Simulation summary

Compound; Space group; System; experimental value; Functional; Result
Pt3TiTeSe7; Cm; -0.8% biaxial strain in the (001) plane; -; DFT (LDA); DOS within ~0.4 eV of EF 0.280 states/eV per atom
rhombohedral Zr2AgGa3; R-3m; -; -; LDA+SOC; DOS within ~0.2 eV of EF 0.581 states/eV per atom
rhombohedral ordered Ca2AsBr0.5I0.5; R-3m; -; -; MGGAC; theoretical lowest direct bandgap 2.509 eV
tetragonal ordered Ti2Mo0.5W0.5Ni; P4/mmm; -; -; DFT (r2SCAN); average volume per atom 14.6 Å^3/atom
orthorhombic As2S3; Pnma; on the lattice of As2Se3; unstrained As2S3 (phase not stated): smallest direct gap 2.9 eV (single crystal, 10 K, strong direct-transition edge, optical absorption); r2SCANh; theoretical lowest direct bandgap 1.654 eV
orthorhombic Ba2CuPd3Zn4; C222; +2% uniaxial strain along [100], other dimensions held; -; SG4; DOS within ~0.2 eV of EF 0.456 states/eV per atom
tetragonal ZrGeO4; P4/nbm; -1% biaxial strain in the (001) plane; unstrained ZrGeO4 (I41/a): volume 10.41 Å³/atom (diffraction); PET-OMAD-S (machine-learned potential); average volume per atom 10.1 Å^3/atom
bromoform (CHBr3); P6_3; -; -; HSE06+D3; theoretical lowest direct bandgap 5.236 eV
rhombohedral ZnCN2; R-3m; -; ZnCN2 (I-42d): band gap 4.32 eV (indirect gap); optB86b-vdW; theoretical band gap 2.05 eV
cubic PbGe3Te4; Pm-3m; -; -; TM; average volume per atom 28.0 Å^3/atom
3R-CuAlO2; -; +1% uniaxial strain along [1-100]; unstrained CuAlO2 (R-3m): volume 10.04 Å³/atom (diffraction); DFT (PBEsol); average volume per atom 10.0 Å^3/atom
monoclinic Co3PdNi4; C2/m; at 5 GPa; -; DFT (PBEsol); magnetic moment per atom 0.99 Bohr magnetons per atom